DFT results

orthorhombic Sc3TiN4 (No. 65) by MACE-MPA-0 (machine-learned potential) -> atomic volume 10.9 Å³ per atom
SO2 (Aea2), at 1 GPa by rev-vdW-DF2 (remark: without LO-TO splitting) -> maximum zone-center phonon frequency (no LO-TO splitting) 1237 cm^-1; vs measured: SO2 (Aea2) at ambient pressure: highest zone-centre phonon = 1322 cm⁻¹ (infrared absorption)
cubic BaSrSi (No. 216) by HSE06 (remark: doubtful) -> hole effective mass (harmonic mean over directions) 0.615 m0
rhombohedral Sc2Se2Te (No. 160) by HSE06 -> calculated minimum direct energy gap 1.927 eV
cubic GaP (No. 205) by HSE06 -> calculated minimum direct energy gap 0.874 eV; vs measured: GaP (F-43m): smallest direct gap = 2.74 eV (approximate)
orthorhombic YSO (No. 64) by PBEsol -> hole effective mass (harmonic mean over directions) 0.584 m0, Hill-averaged shear modulus G_H 54.99 GPa, E_Hill 141.6 GPa, Poisson's ratio (Voigt–Reuss–Hill average) 0.288, longitudinal acoustic velocity (polycrystalline average) 6.261 km/s
low cristobalite (SiO2), +1% biaxial strain in the (001) plane by DD-RSH-CAM -> calculated band-gap energy 10.81 eV; vs measured: unstrained SiO2 (phase not stated): band gap = 9.0 eV (indirect)
hexagonal Pt2B (No. 194), +3.38% shear strain between [0001] and [11-20] by WC -> electronic DOS in a window of about ±0.2 eV centered on the Fermi energy 0.580 states/eV per atom
triclinic GaAlTeSSe (No. 1) by r2SCAN+D3(BJ) -> atomic volume 25.9 Å³ per atom
rhombohedral BiScO3 (No. 161) by TM -> ΔH_f -2.49 eV/atom
hexagonal HgScAu2Si2 (No. 187), +4.5% biaxial strain in the (0001) plane by PBEsol -> lowest Γ-point phonon frequency excluding acoustic modes (imaginary reported as negative) 54.84 cm^-1
monoclinic Fr2Cs3NaH6 (No. 8) by r²SCAN -> calculated band-gap energy 2.41 eV
CaPbHf2O6 (Imm2) by HSE06 -> calculated band-gap energy 4.48 eV
monoclinic Ba2YZrO6 (No. 12) by GAM -> electronic DOS in a window of about ±0.2 eV centered on the Fermi energy 1.022 states/eV per atom
Nb2RuNi (P4/mmm), on the lattice of W2RuNi by r2SCAN+rVV10 -> net magnetic moment μ 0.00 μB per atom
tetragonal YCdCu (No. 107) by r2SCAN-L -> electronic DOS in a window of about ±0.2 eV centered on the Fermi energy 0.687 states/eV per atom, average v_F 4.682 10⁵ m/s